compound	symmetry	case	method	result	lab value
cubic perovskite AlLaO3	-	(001) in-plane biaxial strain of -2.25%	DFT (PBE)	calculated Eg^dir 3.343 eV	unstrained AlLaO3 (R-3c): band gap = 5.6 eV (single crystal, optical measurement)
Nb4CN3	Cm	-	DFT (PBEsol)	N(E) within ~0.4 eV of EF 0.340 states/eV per atom	-